Computed values

At the PBE+D3(BJ) level, BiSbSe2Te in R3m shows a bulk modulus of 40 GPa. In experiments on BiSbSe2Te (alloy, R-3m), the bulk modulus is 46.5 GPa (high-pressure X-ray diffraction).
According to AM05, a neutral Ti antisite on the Zr site (TiZr) (site 2 of 3) in zirconium titanium nitride Zr3Ti5N4 in Amm2 (24 atoms per supercell, pure elements as reference) (remark: doubtful: it includes the strain energy of another functional's geometry) has a formation energy of -0.02 eV.
According to DFT (PBEsol), TiNbC2 in R-3m has a lattice constant a of 3.097 Å, a lattice constant c of 15.13 Å, a density of 6.535 g/cm³, a mean distance to the nearest neighbour of 2.179 Å and a shortest distance between two atoms of 2.170 Å.
According to DFT (PBEsol), a (110) slab of TiNiCu intermetallic in I4mm (thickness t = 4.4 Å) has a work function of 4.41 eV.
At the DFT-LDA level, MoReS3Se in Pmn21 shows a density of states within about 0.4 eV of the Fermi level of 0.422 states/eV per atom.
At the PET-OMat-S+D3(BJ) (machine-learned potential) level, the indium aluminum arsenide In4AlAs5 in I-4m2 shows an elastic constant C44 of 36.85 GPa, a Poisson's ratio (Hill average) of 0.292, a Vickers hardness (empirical estimate) of 4.131 GPa, a longitudinal speed of sound in a polycrystal of 4.219 km/s, a transverse speed of sound in a polycrystal of 2.285 km/s and an elastic Debye temperature of 252.2 K.
At the PBE+D3(BJ) level, an atomically thin sheet of SrH4O3 in Pmc21 (1L) shows an electron affinity of 1.37 eV.
According to PBE+D3(BJ), a sheet of Ni2STe in R3m (2 layers) has a mean distance to the nearest neighbour of 2.317 Å, a height between the outermost atoms of 9.375 Å and a mean spacing of the layers of 6.010 Å.